When TaNb3Te8 (P3m1, No. 156) is calculated with PBE+D3(BJ), the volumetric mass density is 8.221 g/cm3, the mean nearest-neighbour distance is 2.778 Å, the unit-cell parameter a is 3.624 Å, the c-axis lattice parameter is 26.29 Å and the mean Te-site bond distance (CN = 3) is 2.779 Å.
We ran GGA-PBEsol on Cu2GaAlO4 (C2/m, No. 12) and found that its mean Ga-site bond distance (CN = 6) is 1.981 Å.
We ran GGA-PBE on HfZrCr2N4 (Pmm2, No. 25) and found that its net spin moment is 0.46 μB/atom.
We ran PBEsol+D3(BJ)+SOC on TiHfO4 (F-43m, No. 216) and found that its volume per atom is 26.7 Å^3/atom.
We ran PBE+D3(BJ) on NbPt2S2Te4 (P3m1) (-1% biaxial strain in the (0001) plane) and found that its volume per atom is 22.4 Å^3/atom.
When NbSiC2 (R3m, No. 160) is calculated with DFT-LDA, the mean density of states in a window of roughly ±0.2 eV centred on EF is 0.464 states/eV per atom and the mean Fermi velocity ⟨vF⟩ is 3.405 10⁵ m/s.
We ran r²SCAN on SnSi2Ge3 (Cc, No. 9) (-1.5% biaxial strain in the (001) plane) and found that its longest Sn–neighbour distance in the first coordination sphere is 2.607 Å and its strain perpendicular to the (001) plane is 0.577 %.
When CrNbO4 (Cmmm) (spins alternating (110) planes) is calculated with GGA-PBE, the volume per atom is 11.0 Å^3/atom.
When wurtzite CdS (P63mc, No. 186) (+3% biaxial strain in the (0001) plane) is calculated with GGA-PBE, the volume per atom is 26.9 Å^3/atom. In experiments on unstrained CdS (P63mc), the volume is 25.12 Å³/atom (diffraction).
When CoNi3Ge2Si2 (Pmm2, No. 25) (-3.6% uniaxial strain along [010]) is calculated with DFT-LDA, the mean density of states in a window of roughly ±0.4 eV centred on EF is 0.389 states/eV per atom.
We ran GGA-PBEsol on LaIn2N3 (P-3m1, No. 164) and found that its volumetric mass density is 7.974 g/cm3, its mean nearest-neighbour distance is 2.407 Å, its unit-cell parameter a is 3.478 Å, its c-axis lattice parameter is 8.163 Å and its mean In-site bond distance (CN = 6) is 2.392 Å.
When Sb4O5S5 (P-1, No. 2) is calculated with SevenNet-0 (machine-learned potential), the formation enthalpy is -0.39 eV per atom.
We ran rev-vdW-DF2 on B1 YN and found that its shear modulus (VRH average) is 124.4 GPa, its E_VRH is 298.9 GPa, its C11 is 333.4 GPa, its C12 is 83.21 GPa and its C44 is 124.0 GPa.
We ran PBE+D3 on Bi6TeSe5 (P3m1) and found that its calculated energy band gap is 0.00 eV.
We ran GGA-PBE on Ni2AlFe (P4/mmm, No. 123) (remark: without LO-TO splitting) and found that its highest-frequency Γ mode without LO–TO splitting is 322 cm^-1.
When ZrTi3O8 (P2, No. 3) (-1.6% uniaxial strain along [001]) is calculated with MACE-MPA-0 (machine-learned potential), the strain energy is 2.011 meV/atom and the uniaxial stress (tension positive) is -3.596 GPa.
We ran DFT-LDA on HfTi3Si4 (Pmn21) (-1.5% biaxial strain in the (001) plane) and found that its calculated energy band gap is 0.00 eV.
When delta-NbN is calculated with GGA-PBE, the bulk elastic modulus is 310 GPa. Experiment gives it a bulk modulus of 348 GPa.
When BaCaTi2O6 (Amm2) (+2% biaxial strain in the (001) plane) is calculated with GGA-PBE, the lowest optical-branch frequency at the BZ center (negative for an imaginary mode) is -144.2 cm^-1, the average high-frequency dielectric constant is 5.700 and the direction-averaged n(0) is 2.388.
When RbAsF6 (R-3, No. 148) is calculated with r²SCAN, the electron effective mass is 0.86 m_0.
When HfZrMo4N6 (R3, No. 146) (+1.6% biaxial strain in the (0001) plane) is calculated with BLYP, the mean density of states in a window of roughly ±0.4 eV centred on EF is 0.461 states/eV per atom.
When ScAl3N4 (P3m1) (on the lattice of GaAl3N4) is calculated with r²SCAN, the electron effective mass is 0.93 m_0.
When CoNi2Ge6 (Immm, No. 71) is calculated with PET-OMat-S (machine-learned potential) (remark: without LO-TO splitting), the highest-frequency Γ mode without LO–TO splitting is 237 cm^-1.
We ran GGA-PBEsol on TaNbCo4 (R-3m) (+3% biaxial strain in the (0001) plane) and found that its net spin moment is 0.22 μB/atom.
When Cu2PdSn (P21/m) (+1% biaxial strain in the (001) plane) is calculated with DFT-LDA, the calculated energy band gap is 0.00 eV.
We ran r²SCAN on Zn2SiGeAs4 (Pc, No. 7) and found that its volume per atom is 22.0 Å^3/atom.
When SnSi5C6 (C2, No. 5) (at 5 GPa) is calculated with r²SCAN, the hole effective mass (harmonic mean over directions) is 0.526 m_0.
When Sr2ZrTiO6 (Fm-3m, No. 225) (on the lattice of Ba2ZrTiO6) is calculated with GGA-PBEsol (remark: without LO-TO splitting), the highest-frequency Γ mode without LO–TO splitting is 778 cm^-1.
We ran PET-OMat-S (machine-learned potential) on In3GaAlSb5 (P1, No. 1) (Cm order with 42% unlike pairs) and found that its energy measured from that of the Cm ordering with an unlike-pair fraction of 37% is -1.236 meV/atom.
We ran r²SCAN on skutterudite IrSb3 (-2.4% uniaxial strain along [111], other dimensions held) and found that its mean nearest-neighbour distance is 2.611 Å, its minimum distance from Ir to its nearest neighbors is 2.606 Å and its longest Ir–neighbour distance in the first coordination sphere is 2.623 Å.
When TaMo (Pm-3m, No. 221) is calculated with MACE-MPA-0 (machine-learned potential), the formation enthalpy is -0.19 eV per atom.
When In2AsSb (P3m1) (+3% biaxial strain in the (0001) plane, other dimensions held) is calculated with GGA-PBE, the mean nearest-neighbour distance is 2.780 Å, the minimum distance from In to its nearest neighbors is 2.717 Å and the longest In–neighbour distance in the first coordination sphere is 2.913 Å.